SevenNet-0 (machine-learned potential) run on Mo5V3 (space group No. 123), (001) biaxial strain, ε = -1.5% finished: E_strain = 5.160 meV per atom, avg. in-plane stress (+ = tension) = -3.683 GPa
MACE-MPA-0 (machine-learned potential) run on BaLaNbO6Sr (space group No. 8) (remark: doubtful: the cell and its end members may not have kept one structure) finished: excess enthalpy over a mechanical mixture of C2/m Ba2LaNbO6 and C2/m Sr2LaNbO6 = 5.831 meV per atom
rVV10 run on AuSiTa2 (space group No. 123) finished: volume per atom = 16.9 Å³/atom
r²SCAN run on GeTiZr (space group No. 129) finished: electron-phonon resistivity at 300 K = 36.3 μΩ·cm
r2SCAN+D3(BJ) run on AsBi3P2 (space group No. 8) finished: volume per atom = 28.1 Å³/atom
PBEsol run on hexagonal cadmium telluride, (11-20) biaxial strain, ε = +2% finished: volume per atom = 34.9 Å³/atom [experiment: unstrained CdTe (F-43m): volume = 34.01 Å³/atom (diffraction)]
optB88-vdW run on GaInS3 (space group No. 11) finished: theoretical energy gap = 1.68 eV [experiment: GaInS3 (P61): band gap = 2.73 eV (imaging spectroscopic ellipsometry)]
r2SCAN+rVV10 run on O6PdPt2Sr (space group No. 65) finished: formation enthalpy = -1.23 eV/atom
r²SCAN run on CHfN2Ta2 (space group No. 71) finished: density of states N(E) averaged over approximately EF ± 0.2 eV = 0.281 states/eV per atom, isotropically averaged Drude plasma energy = 6.401 eV, product of resistivity and electron mean free path, averaged over directions = 10.22 10⁻¹⁶ Ω m²
BEEF-vdW run on Gd2La2ON3 (space group Pm) finished: density of states N(E) averaged over approximately EF ± 0.2 eV = 0.247 states/eV per atom, spin polarization ratio near the Fermi energy = -20.36 %, highest spin magnetic moment among all atomic sites = 6.771 μB
PBEsol run on PdSc2Zn (space group No. 123) finished: theoretical energy gap = 0.00 eV
SOGGA run on LiNaO (space group No. 216) finished: theoretical energy gap = 2.94 eV
WC run on gamma-magnesium orthogermanate, at 6 gigapascals finished: theoretical energy gap = 3.36 eV [experiment: Mg2GeO4 (spinel, Fd-3m): optical gap = 5.1 eV (film, spectroscopic ellipsometry)]
r²SCAN run on BeCd3Te4 (space group No. 8) finished: length of lattice vector a = 14.86 Å, lattice parameter b = 4.448 Å, length of lattice vector c = 7.785 Å, ρ_calc = 5.605 g cm⁻³, average nearest-neighbor distance ⟨dNN⟩ = 2.646 Å, angle β between the conventional lattice vectors a and c = 99.38 °
r2SCAN+rVV10 run on MgNiO2 (space group No. 123) finished: volume per atom = 9.1 Å³/atom
PBEsol run on Mg2PtAg (space group Cmmm) (remark: doubtful: it relaxed to a cell whose proportions differ from the given one's by over 8%) finished: wavenumber of the lowest-lying optical phonon at the Brillouin zone centre (negative if imaginary) = 11.08 1/cm
HSE06 run on B6HfZr2 (space group No. 191) finished: wavenumber of the lowest-lying optical phonon at the Brillouin zone centre (negative if imaginary) = 206.5 1/cm
PET-OMat-S (machine-learned potential) run on indium antimonide-IV (space group No. 63), +2.4% uniaxial deformation along [100] (remark: doubtful: it relaxed to a cell whose proportions differ from the given one's by over 8%) finished: volume per atom = 30.1 Å³/atom [experiment: unstrained InSb (F-43m): volume = 33.85 Å³/atom (diffraction)]
PET-MAD-S 1.6 (machine-learned potential) run on Cl6Cs2SnZn (space group No. 225) finished: formation enthalpy = -1.72 eV/atom
HSE06 run on ScSbSe (space group I4/mmm) finished: theoretical energy gap = 0.00 eV
PBEsol run on pentacopper silicide (Cu5Si) (space group No. 189), -1% uniaxial deformation along [11-20] finished: theoretical energy gap = 0.00 eV
MACE-MPA-0 (machine-learned potential) run on CsKIn2Pb2 (space group P4mm) finished: elastic stiffness c44 = 6.22 GPa, Poisson's ratio (Voigt–Reuss–Hill average) = 0.288, longitudinal wave velocity of the polycrystalline aggregate = 2.015 km s⁻¹, polycrystalline transverse sound velocity = 1.100 km s⁻¹, Debye temperature ΘD from the average sound velocity = 107.4 K
r²SCAN run on BCNa (space group No. 194), (0001) biaxial strain, ε = -1.5% finished: length of lattice vector a = 2.765 Å, length of lattice vector c = 8.318 Å, ρ_calc = 2.763 g cm⁻³, average nearest-neighbor distance ⟨dNN⟩ = 1.938 Å, shortest C nearest-neighbour distance = 1.596 Å, longest C bond length in the first coordination shell = 1.596 Å
r²SCAN run on Al3NiPdPtZr3 (space group No. 174) finished: density of states N(E) averaged over approximately EF ± 0.2 eV = 0.333 states/eV per atom
HSE06 run on silicon carbide (SiC) (space group No. 24), +1% biaxial strain in (001), no Poisson relaxation finished: theoretical energy gap = 0.20 eV [experiment: unstrained SiC (hexagonal, P63mc): band gap = 2.99 eV (indirect)]
WC run on CaSnO2 (space group Pmmn) finished: formation enthalpy = -2.12 eV/atom
PBEsol run on InSnSb (space group P63mc), +2.4% uniaxial strain along [0001], other dimensions held finished: wavenumber of the lowest-lying optical phonon at the Brillouin zone centre (negative if imaginary) = 45.07 1/cm
MACE-MPA-0 (machine-learned potential) run on tungsten (W) (space group No. 223), (110) biaxial strain, ε = +1.2% finished: E_strain = 4.796 meV per atom, avg. in-plane stress (+ = tension) = 3.934 GPa
r²SCAN run on IrO4Rb4 (space group No. 12) finished: ρ_calc = 5.146 g cm⁻³, average nearest-neighbor distance ⟨dNN⟩ = 2.322 Å, length of lattice vector a = 9.687 Å, lattice parameter b = 6.519 Å, length of lattice vector c = 6.380 Å, angle β between the conventional lattice vectors a and c = 106.7 °
WC run on Nb3Ta4 (space group No. 191) finished: theoretical energy gap = 0.00 eV
r²SCAN run on Cu4MgSc (space group No. 216), using the MgYCu4 cell parameters finished: e-ph coupling constant = 0.306, electron MFP at room temperature = 8.825 nm
HSE06 run on Pd4SrZn (space group No. 65) finished: density of states N(E) averaged over approximately EF ± 0.4 eV = 0.301 states/eV per atom, Hill shear modulus = 41.54 GPa, modulus of elasticity (Hill average) = 109.5 GPa, highest zone-center phonon frequency of the computed cell = 224.3 1/cm, Poisson's ratio (Voigt–Reuss–Hill average) = 0.318, longitudinal wave velocity of the polycrystalline aggregate = 4.240 km s⁻¹